Q: What does r2SCAN meta-GGA give for silver substituting for palladium (site 2 of 3) in Y2Pd4CuGa3 [#21] (substitution level 1/12)?
A: The cell parameter a is 5.712 Å, the lattice parameter b is 5.699 Å, the c-axis length is 11.09 Å, the average of the 8 shortest interatomic distances from the doping site is 2.710 Å and the change in average atomic volume is 0.721 %.

Task: estimate the HSE06 hybrid DFT result for CdHgZn3Te5 [#160].
Answer: cell parameter a 4.458 Å, c-axis length 54.89 Å, D_calc 6.048 g cm⁻³, mean distance to the closest neighbouring atom 2.707 Å and minimum interatomic distance 2.657 Å

Q: What does r2SCAN meta-GGA give for cadmium substituting for indium in CuInBrI3 [#1] (substitution level 1/5)?
A: The cell parameter a is 6.184 Å, the lattice parameter b is 6.276 Å, the c-axis length is 7.252 Å, the average of the 4 shortest interatomic distances from the doping site is 2.764 Å and the change in average atomic volume is -1.222 %.

Q: What does r2SCAN meta-GGA give for NaNi2In2 [#2]?
A: The cell parameter a is 3.912 Å, the lattice parameter b is 4.870 Å, the c-axis length is 5.655 Å, the D_calc is 6.211 g cm⁻³, the mean distance to the closest neighbouring atom is 2.563 Å and the average distance from Na to its 14 nearest neighbors is 3.303 Å.

Q: What does r2SCAN meta-GGA give for Ag9In4 [#215]?
A: The cell parameter a is 9.932 Å.
In experiments on Ag9In4 (P-43m), a = 9.922 Å (diffraction).

Q: What does r2SCAN meta-GGA give for Al substituting for Ge in CaAu2Ge2 [I4/mmm] (1 in 10)?
A: The cell parameter a is 4.450 Å, the c-axis length is 10.31 Å, the average of the 5 shortest interatomic distances from the doping site is 2.514 Å and the change in average atomic volume is -0.169 %.

Task: estimate the r2SCAN meta-GGA result for B2 nickel monoaluminide.
Answer: cell parameter a 2.864 Å
Experiment gives it a = 2.88 Å (CsCl type, 298 K).

Q: What does r2SCAN meta-GGA give for arsenic substituting for selenium in K5CoSeO2 [#123] (substitution level 1/4)?
A: The cell parameter a is 5.322 Å, the c-axis length is 8.781 Å, the average of the 12 shortest interatomic distances from the doping site is 3.527 Å and the change in average atomic volume is 1.595 %.

Q: What does r2SCAN meta-GGA give for aluminum substituting for germanium (site 3 of 3) in Ge3Si [#26] (substitution level 1/24)?
A: The cell parameter a is 3.942 Å, the lattice parameter b is 6.844 Å, the c-axis length is 6.550 Å, the average of the 4 shortest interatomic distances from the doping site is 2.442 Å and the change in average atomic volume is 0.357 %.

Q: What does r2SCAN+D3(BJ) give for phosphorus substituting for selenium (3-fold site) in Sb3Se4 [#166] (substitution level 1/16)?
A: The cell parameter a is 4.122 Å, the c-axis length is 38.62 Å, the average of the 3 shortest interatomic distances from the doping site is 2.598 Å and the change in average atomic volume is -0.139 %.

Task: estimate the r2SCAN meta-GGA result for zinc substituting for cadmium (site 3 of 4) in Cd4Hg3Te7 [#5] (substitution level 1/8).
Answer: cell parameter a 6.533 Å, lattice parameter b 45.68 Å, c-axis length 4.620 Å, average of the 4 shortest interatomic distances from the doping site 2.673 Å and change in average atomic volume -1.482 %

Task: estimate the r2SCAN meta-GGA result for LaRuIrB2 [#119].
Answer: cell parameter a 3.949 Å and c-axis length 10.14 Å

Q: What does r2SCAN meta-GGA give for sulfur substituting for tellurium (site 1 of 3) in a sheet of Ta2Te3 (substitution level 1/18)?
A: The cell parameter a is 3.562 Å, the lattice parameter b is 10.27 Å, the out-of-plane distance between the outermost atoms is 4.171 Å, the average of the 4 shortest interatomic distances from the doping site is 2.586 Å and the ΔA_atom/A_atom is -0.933 %.

Task: estimate the DFT (PBEsol) result for platinum substituting for nickel (next to 2 Co, 8 Fe and 2 Ni) in Fe4CoNi3 [#139] (substitution level 1/12).
Answer: cell parameter a 4.999 Å, c-axis length 7.013 Å, average of the 12 shortest interatomic distances from the doping site 2.544 Å and change in average atomic volume 1.838 %

Task: estimate the r2SCAN+rVV10 result for silicon substituting for bismuth in GeBiTe3 [#11] (dopant: Si, 25%).
Answer: cell parameter a 7.126 Å, lattice parameter b 4.145 Å, c-axis length 10.53 Å, average of the 6 shortest interatomic distances from the doping site 2.781 Å and change in average atomic volume -2.332 %

Q: What does r2SCAN meta-GGA give for PtPd2Cu9 [#123]?
A: The cell parameter a is 3.675 Å and the c-axis length is 11.04 Å.